Computed values

Task: estimate the mTASK result for Pt2NiGa intermetallic (#123).
Answer: density of electronic states g(E) within roughly 0.4 eV on either side of the Fermi level 0.733 states/eV per atom

Task: estimate the PBEsol result for a SSbU(100) slab (#129) (d_slab = 8.0 Å).
Answer: magnetization M 0.77 μB/atom

Task: estimate the HSE06 result for a N substitutional on C (site 1 of 6) in C3MoSiTi (#156) (substitution level 1/18).
Answer: density of electronic states g(E) within roughly 0.4 eV on either side of the Fermi level 0.245 states/eV per atom

Task: estimate the HSE06 result for a (100)-oriented slab of Ni2AuGa intermetallic (with a thickness of about 9 Å, orientation given in the ordered crystal's own axes).
Answer: vacuum work function 4.24 eV

Q: What does r²SCAN give for La6P2S3Si (#12)?
A: The density of electronic states g(E) within roughly 0.4 eV on either side of the Fermi level is 0.326 states/eV per atom.

Q: What does MACE-MPA-0 (machine-learned potential) give for a neutral In-on-Au antisite in Ba2AuInO4 (P4/mmm) (32-atom cell, from the pure elements)?
A: The E_form is 0.10 eV.

Q: What does r²SCAN give for a Zn substitutional on Ga in nickel gallium oxide (Ni2GaO4) (#141) (substitution level 1/4)?
A: The energy of substitution is 1.57 eV.

Task: estimate the r²SCAN result for La2Zn3Ag5 (C2) (remark: doubtful: the cell and its end members may not have kept one structure).
Answer: LaZn4–LaAg4 mixing energy (Cmcm endmembers as reference) 9.636 meV atom⁻¹

Task: estimate the TM result for Te substituting for Br in Ba2CN2Br2 (C2/m) (1 in 8).
Answer: calculated max. energy gap near E_F 2.751 eV and calculated E_LUMO − E_HOMO 0.515 eV

Task: estimate the PBEsol result for the neutral Si vacancy in PdSb4Si2Ti8 (#5) (30-atom simulation cell) (remark: doubtful: it relaxed to a cell whose proportions differ from the given one's by over 8%).
Answer: density of electronic states g(E) within roughly 0.4 eV on either side of the Fermi level 1.015 states/eV per atom

Q: What does HSE06 give for a Si substitutional on Ga in gallium aluminum nitride (Ga2Al3N5) (#44) (substitution level 1/10)?
A: The calculated max. energy gap near E_F is 4.353 eV and the calculated E_LUMO − E_HOMO is 0.000 eV.
Measurements on Al0.6Ga0.4N (alloy, wurtzite, P63mc) find a band gap of 4.72 eV (film, 295 K, optical transmission).

Q: What does LDA give for F2NiS5Se (#1)?
A: The NiS6F2–NiSe6F2 mixing energy (P-1 endmembers as reference) is 9.139 meV atom⁻¹.

Task: estimate the PET-MAD-S 1.6 (machine-learned potential) result for AsGePZn (#9).
Answer: Hill-averaged shear modulus G_H 43.24 GPa, E_VRH 107.6 GPa, VRH Poisson's ratio 0.244, longitudinal wave velocity of the polycrystalline aggregate 5.175 km s⁻¹, transverse elastic wave velocity in the polycrystal 3.012 km s⁻¹ and Θ_D (elastic) 359.2 K

Task: estimate the MACE-MPA-0 (machine-learned potential) result for a (101)-oriented surface of lanthanum nickel germanide (LaNi4Ge2) (#140) (d_slab = 13.1 Å).
Answer: surface energy σ 1.30 J/m²

Task: estimate the HSE06 result for a neutral Sn-on-Te antisite (5-fold site) in Cs2PbSn2Te4 (C2/m) (27-atom cell, from the pure elements).
Answer: E_form 2.51 eV

Task: estimate the PBEsol result for the neutral Nb vacancy in NbFe2 intermetallic (#227) (24-atom host supercell, Fe-rich regime).
Answer: E_form 2.46 eV

Task: estimate the AM05 result for Mn substituting for Si in Zn2SiO4-V (Imma) (1 in 4).
Answer: total spin moment m_s of the cell 3 Bohr magnetons and maximum site-projected spin moment 2.618 Bohr magnetons

Task: estimate the HSE06 result for a Li substitutional on Zn (site 5 of 5) in magnesium zinc sulfide (Mg2Zn5S7) (#160) (substitution level 1/15).
Answer: calculated max. energy gap near E_F 3.388 eV and calculated E_LUMO − E_HOMO 0.000 eV

Q: What does r²SCAN give for Bi substituting for Te (next to 3 Cd and 1 Mg) in Mg2Cd2STe3 (P1) (1 in 12)?
A: The a-axis length is 4.392 angstrom, the unit cell dimension b is 7.815 angstrom, the lattice parameter c is 7.806 angstrom, the average distance from the dopant site to its 4 nearest neighbors is 2.857 angstrom and the per-atom volume change ΔV/V_0 is 0.329 %.

Task: estimate the TM result for a vanadium substitutional on Ti in L12 Pd3Ti (substitution level 1/8) (remark: doubtful: it includes the strain energy of another functional's geometry).
Answer: energy of substitution 1.43 eV

Q: What does r2SCAN+D3(BJ) give for neutral Li in an interstitial position in hafnium vanadium oxide (HfVO4) (#13) (24-atom simulation cell)?
A: The total spin moment m_s of the cell is 5 Bohr magnetons and the maximum site-projected spin moment is 1.309 Bohr magnetons.

Task: estimate the PBEsol result for a Na substitutional on Sr in SrCa7 intermetallic (#225) (substitution level 1/4).
Answer: energy of substitution 0.17 eV

Q: What does SG4 give for a (10-11)-oriented surface of V7W6 intermetallic (#166) (d_slab = 4.2 Å) (remark: doubtful: it includes the strain energy of another functional's geometry)?
A: The surface energy σ is 3.37 J/m².

Task: estimate the HSE06+D3(BJ) result for a sheet of Hf2Zr2VSe10 (C2/m) (2 layers).
Answer: maximum site-projected spin moment 1.212 Bohr magnetons

Task: estimate the r²SCAN result for Fe8Ni intermetallic (#139).
Answer: density of electronic states g(E) within roughly 0.2 eV on either side of the Fermi level 0.475 states/eV per atom, spin polarization P close to the Fermi level -47.15 % and maximum site-projected spin moment 2.885 Bohr magnetons

Q: What does TM give for the (110) surface of OsSi2 (Cmce) (9.5 Å film) (remark: doubtful)?
A: The vacuum work function is 4.84 eV.

Task: estimate the r²SCAN result for a Nb substitutional on Zr in C2NZr6 (#162) (substitution level 1/18) (remark: doubtful: the cells may differ in a second way, such as a distortion that only some of them made, so their differences needn't come from the stated change).
Answer: density of electronic states g(E) within roughly 0.4 eV on either side of the Fermi level 0.724 states/eV per atom

Q: What does LDA give for a Si substitutional on As in AsGa4P2Sb (#17) (substitution level 1/4) (remark: doubtful: it includes the strain energy of another functional's geometry)?
A: The energy of substitution is 1.23 eV.

Q: What does r²SCAN give for SrScPt2Zn intermetallic (#119)?
A: The calculated band-gap energy is 0.00 eV.

Task: estimate the PBEsol result for a (100) film of MnNi4Ge (about 11 Å thick (on the ordered crystal's own axes), with Au for the outermost Ni).
Answer: density of electronic states g(E) within roughly 0.2 eV on either side of the Fermi level 0.575 states/eV per atom, spin polarization P close to the Fermi level 3.60 % and maximum site-projected spin moment 3.446 Bohr magnetons

Task: estimate the r²SCAN result for the (110) surface of MnCo2Al (Fm-3m) (6.0 Å film).
Answer: density of electronic states g(E) within roughly 0.2 eV on either side of the Fermi level 0.536 states/eV per atom, spin polarization P close to the Fermi level -16.71 % and maximum site-projected spin moment 3.486 Bohr magnetons

Q: What does r²SCAN give for a neutral Ti-on-Rh antisite defect in titanium rhodium silicide (TiRh2Si) (#139) (32-atom simulation cell)?
A: The average nearest-neighbor outward relaxation at the defect site is 0.021 angstrom and the largest displacement of a host atom is 0.138 angstrom.